Computed values

CsKLi2Sn2S4 (space group Cm)
functional: DFT (PBEsol)
K_0: 17 GPa

Hf2Zr4B3C (space group C2)
functional: TM
formation energy from the elements: -0.51 eV atom⁻¹

SrMg4Sc (space group F-43m), +2.4% uniaxial strain along [110]
functional: DFT (PBEsol)
remark: without LO-TO splitting
maximum zone-center phonon frequency (no LO-TO splitting): 318 cm⁻¹

BeSe (space group P4/nmm), uniaxial strain ε = +0.5% along [100]
functional: PET-OMAD-S+D3(BJ) (machine-learned potential)
remark: without LO-TO splitting
maximum zone-center phonon frequency (no LO-TO splitting): 618 cm⁻¹
experimental value: BeSe (F-43m): highest zone-centre phonon = 501 cm⁻¹ (film, Raman scattering)

RbCa2Cl5 (space group Immm)
functional: ωB97X
theoretical minimum direct energy gap: 11.12 eV

ordered TiGa0.5Al1.5 (space group R-3m)
functional: DFT (r2SCAN)
crystallographic density D_x: 4.368 g/cm³
average nearest-neighbor distance: 2.685 Å
unit cell dimension a: 5.120 Å
cell length c: 12.38 Å
mean Ti-site bond distance (CN = 16): 3.022 Å

Li6S2Se (space group I4/mmm), +1.5% biaxial strain in the (001) plane
functional: hybrid DFT (HSE06)
theoretical minimum direct energy gap: 4.401 eV

Zn2PCl2 (space group C2/m)
functional: DFT (PBEsol)
K_0: 47 GPa

Al2BP3 (space group P3m1), -1.5% biaxial strain in the (0001) plane
functional: vdW-DF-cx
mean atomic volume: 17.2 Å^3/atom

B6As3PSb2 (space group P1)
functional: DFT (PBEsol)
hole effective mass (harmonic mean over directions): 0.244 mₑ
G_VRH: 115.5 GPa
Hill-averaged Young's modulus: 267.7 GPa
highest Γ-point phonon frequency of the simulation cell: 728.9 cm⁻¹
ΔE_mix vs. Imm2 B3As2Sb and Imm2 B3P2Sb: 2.602 meV/atom
ν (Hill average): 0.159

Cs2AuInH6 (space group Cm)
functional: DFT (r2SCAN)
static dielectric constant κ: 6.9

TlIn3Br4 (space group Cmmm)
functional: DFT (r2SCAN)
remark: without LO-TO splitting
maximum zone-center phonon frequency (no LO-TO splitting): 95 cm⁻¹

AlGeP (space group P3m1)
functional: PET-OMat-S (machine-learned potential)
mean atomic volume: 21.9 Å^3/atom

KLiCdTe2 (space group P3m1)
functional: DFT (PBEsol)
elastic-constant Debye temperature T_D: 179.8 K

V2S5 (space group P21/m)
functional: r²SCAN+D3(BJ)
formation energy from the elements: -0.72 eV atom⁻¹

TaPt (space group P4/nmm), +3% biaxial strain in the (100) plane
functional: DFT (PBEsol)
theoretical bandgap: 0.00 eV
experimental value: unstrained TaPt (phase not stated): band gap = 0 eV (a metal, no gap)